Computed values

Compound	Space group	Functional	Result	experimental value
ordered Cs0.5K0.5EuBi	P4mm, no. 99	r2SCAN+rVV10	number of 5p electrons per cesium atom in filled states 5.9; occupied Cs 5p band centre relative to the VBM -10.05 eV; number of 3p electrons per potassium atom in filled states 6.0; occupied K 3p band centre relative to the VBM -15.83 eV; number of 5d electrons per europium atom in filled states 1.3; number of 4f electrons per europium atom in filled states 6.9	-
KNaCuSi4O10	P-1	r2SCAN+U	cell volume per atom 13 Å3/atom	volume = 13.44 Å³/atom (diffraction)
Sr2ZrGeS5	Cmc2_1, no. 36	r2SCAN	theoretical density 3.74 g/cc	-
Mg5Pd4Au	P4/mmm	r2SCAN	ħω_p 6.50 eV; v_F,rms 8.49 ×10⁵ m/s; ρλ 10.7 ×10⁻¹⁶ Ω m²; smallest intraband plasma frequency 6.48 eV; Drude plasma energy (maximum over directions) 6.52 eV; product of bulk resistivity and mean free path (ρ_0λ) along the optimal axis 9.94 ×10⁻¹⁶ Ω m²	-
OsOCl2	Immm, no. 71	r2SCAN+rVV10	CBM effective mass 0.33 m0	-
LaZnSn2	P4/nmm, no. 129	r2SCAN	mean imaginary part of the interband dielectric function from 800 to 2500 nm 24	-
Ba20PtRu11O48	Pm, no. 6	r2SCAN	formation energy from the elements -2.2 eV/atom	-
C3H12N12O2	P-1	r2SCAN+rVV10 shifted to the HSE06 gap	threshold energy for direct absorption of 1 per micrometer 4.49 eV; calculated E_onset − E_g 0.04 eV; threshold energy for direct absorption of 10 per micrometer 4.49 eV; direct contribution to the absorption coefficient at 589 nm 0.00 per μm; photovoltaic efficiency limit of a 0.5 μm film from direct optical transitions 0.0 %	-
GdAg3P2S8	C2/c, no. 15	r2SCAN	cell volume per atom 22 Å3/atom	-
double perovskite Ca2AlNbO6	-	r2SCAN	convex hull distance ΔE_hull 0.0 meV atom⁻¹; cohesion energy 6.41 eV/atom; theoretical density 4.44 g/cc	-
YZr5N4	C2/m, no. 12	r2SCAN	volume-normalized absorption cross section of a small nanosphere in water (400–700 nm) 20 μm²/μm³; volume-normalized absorption cross section of a small nanosphere in water (700–1350 nm) 5.8 μm²/μm³	-
SrRu2GeP	I4mm, no. 107	r2SCAN	cell volume per atom 18 Å3/atom	-
BiNF3	C2/c	r2SCAN	principal component of the electric field gradient at the bismuth site -36.4 ×10²¹ V/m²; bismuth electric field gradient (EFG) asymmetry parameter 0.22; size of the Bi NMR quadrupolar coupling C_Q 371 MHz; highest pure quadrupole resonance frequency of bismuth 61.6 MHz	-
Ba2PtIrO6	C2/m	r2SCAN	mean Bader charge on barium atoms 1.59 e; mean Bader charge on platinum atoms 0.97 e; mean Bader charge on iridium atoms 2.14 e; mean Bader charge on oxygen atoms -1.05 e	-
half-Heusler DyPdBi	-	r2SCAN	elastic shear modulus 42.8 GPa; modulus of elasticity 111 GPa; Poisson ratio (ν) 0.29; theoretical density 10.7 g/cc; bulk modulus (K) 88.7 GPa; universal anisotropic index 0.01	-
Rh2GeP	Pmc2_1, no. 26	r2SCAN	mean Bader charge on rhodium atoms -0.22 e; mean Bader charge on germanium atoms 0.51 e; mean Bader charge on phosphorus atoms -0.07 e	-
ordered CaCu2As1.5P0.5	P-4m2, no. 115	r2SCAN	formation energy from the elements -0.6 eV/atom	-
PdRhTiSe4	Cm, no. 8	r2SCAN	bulk modulus K 84 GPa	-
CuAsSe	Pnma, no. 62	r2SCAN	centre of gravity of the occupied Se 4p states with respect to the Fermi energy -4.18 eV	-
Ag2UO2(PO4)2	C2/m	r2SCAN	Néel temperature 82 K; magnetic ordering temperature in the mean-field approximation 204 K; Curie–Weiss temperature -209 K; width of the magnon spectrum 122 meV; maximum magnon propagation speed 64 km s⁻¹	-
Zr6VSb2	P-62m, no. 189	r2SCAN	4d-projected local density of states at the Fermi level per eV per zirconium atom 0.87; 3d-projected local density of states at the Fermi level per eV per vanadium atom 1.00; 5s-projected local density of states at the Fermi level per eV per antimony atom 0.005; 5p-projected local density of states at the Fermi level per eV per antimony atom 0.080	-
Ca2Ni4IrSb3	P-4m2	r2SCAN	principal component of the electric field gradient at the calcium site -0.64 ×10²¹ V/m²; calcium electric field gradient (EFG) asymmetry parameter 0.75; size of the Ca NMR quadrupolar coupling C_Q 0.628 MHz; highest pure quadrupole resonance frequency of calcium 0.126 MHz	-
Zr2OS3	C2/m, no. 12	r2SCAN shifted to the HSE06 gap	long-wavelength index of refraction 2.76; high-frequency dielectric constant 7.61; n(589 nm) 3.13; birefringence Δn at long wavelengths 0.207; optical anisotropy Δn (589 nm) 0.420; threshold energy for direct absorption of 1 per micrometer 2.19 eV	-
La4BiTe3	I4/mmm, no. 139	r2SCAN+rVV10	mean Bader charge on lanthanum atoms 1.51 e; mean Bader charge on bismuth atoms -1.65 e; mean Bader charge on tellurium atoms -1.47 e	-